Computed values

formula & symmetry & method & V/N [Å3/atom] & experiment \\
\hline
SnGe$_{4}$C & Cm & PET-OMAD-S (machine-learned potential) & 20.1 & - \\
In$_{3}$AsS$_{3}$ & Cm & PBEsol & 27.5 & - \\
Tl$_{3}$ClBr$_{2}$ & Immm & r2SCAN+rVV10 & 34.7 & - \\
Cs2AuBi & Cmcm & PET-OMAD-S (machine-learned potential) & 41.8 & - \\
BiSbSeTe$_{2}$ & R$\bar{3}$m & rVV10 & 33.1 & - \\
La2Bi2O4IBr3 & I4mm & HSE06+D3 & 23.3 & - \\
YGaI (yttrium gallium iodide) & P$\bar{3}$m1 & optB88-vdW & 29.1 & - \\
In$_{3}$GaSbAs$_{3}$ & Pm & PBEsol & 27.6 & - \\
In$_{4}$AsPSb$_{2}$ & I$\bar{4}$ & PET-OMAD-S (machine-learned potential) & 30.4 & - \\
Pu-Rh compound PuRh$_{3}$ & Pm$\bar{3}$m & r2SCAN & 15.6 & volume = 16.51 Å³/atom (diffraction) \\
CaRh$_{2}$Ge$_{2}$ (calcium rhodium germanide) & P4/nmm & PET-OMat-S (machine-learned potential) & 18.3 & - \\
Sr4Ir2CdIn3 & Cm & r2SCAN & 28.8 & - \\
Cu$_{2}$HgGeS$_{4}$ & Fmm2 & r2SCAN & 19.9 & Cu2HgGeS4 (I-42m): volume = 19.84 Å³/atom (diffraction) \\
Ti-Au-In compound TiAuIn & Cmcm & PBEsol & 18.0 & - \\
YZrN$_{2}$ (yttrium zirconium nitride) & P4/mmm & r2SCAN & 13.2 & - \\
Cs$_{2}$NiCl$_{5}$ (cesium nickel chloride) & I4mm & optPBE-vdW & 32.9 & - \\